Computed values

HISS run on ilmenite-type ZnSnO3 [R-3] finished: computed maximum gap around the Fermi energy = 4.696 eV, computed HOMO-LUMO gap = 4.696 eV [experiment: band gap 3.7 eV (powder, optical absorption)]
HSE06 run on monoclinic H2CdO2, point defect Ga_Cd, sublattice concentration 1/6 finished: computed maximum gap around the Fermi energy = 3.094 eV, computed HOMO-LUMO gap = 0.000 eV [experiment: H2CdO2 (P-3m1): band gap 4.45 eV (nanostructure, 40 nm, optical absorption)]
r2SCANh run on olivine CoPO4, point defect Ir_Co, sublattice concentration 1/8 (remark: not the ground state; doubtful) finished: computed maximum gap around the Fermi energy = 0.791 eV, net μ_spin per cell = 26 μB, highest spin moment of any atom = 3.173 μB
LDA run on Ba2SrTi3O9 [Cmm2] finished: computed maximum gap around the Fermi energy = 1.751 eV, computed HOMO-LUMO gap = 1.751 eV
HSE06+D3(BJ) run on ordered MoS1.75Te0.25 [P3m1], point defect V_S[0] (site 1 of 7), periodic cell with 36 atoms finished: computed maximum gap around the Fermi energy = 0.329 eV, computed HOMO-LUMO gap = 0.329 eV
HSE06 run on kesterite Cu2ZnSnSe4, point defect Li_Sn, sublattice concentration 1/5 finished: computed maximum gap around the Fermi energy = 0.871 eV, computed HOMO-LUMO gap = 0.000 eV [experiment: undoped Cu2ZnSnSe4 (kesterite, I-4): band gap 0.96 eV (direct, at zone centre, optical absorption)]
PBEsol0 run on hexagonal CrSi2 finished: computed maximum gap around the Fermi energy = 2.050 eV, computed HOMO-LUMO gap = 2.050 eV [experiment: band gap 0.35 eV (C40, single crystal)]
HSE06 run on HgZn2SSe2 [P3m1], point defect Hg_Zn[0] (next to 3 S and 1 Se), periodic cell with 24 atoms finished: computed maximum gap around the Fermi energy = 0.894 eV, computed HOMO-LUMO gap = 0.894 eV
HSE06 run on LiTlZnSe2 [P3m1], point defect In_Tl, x_In = 25% finished: computed maximum gap around the Fermi energy = 1.286 eV, computed HOMO-LUMO gap = 1.286 eV
r2SCAN run on Rb2KCu3As2 [R-3m], point defect V_Rb[0], periodic cell with 32 atoms finished: computed maximum gap around the Fermi energy = 1.228 eV, computed HOMO-LUMO gap = 0.000 eV
HSE06 run on TiO2(B), point defect Bi_Ti (5-fold site), sublattice concentration 1/12 finished: computed maximum gap around the Fermi energy = 1.733 eV, computed HOMO-LUMO gap = 0.972 eV, net μ_spin per cell = 1 μB, highest spin moment of any atom = 0.154 μB [experiment: TiO2 (TiO2 (B), C2/m): band gap 3.0 eV (n-type)]
HSE03 run on BaCa2MgSi2O8 [P-3] finished: computed maximum gap around the Fermi energy = 6.658 eV, computed HOMO-LUMO gap = 6.658 eV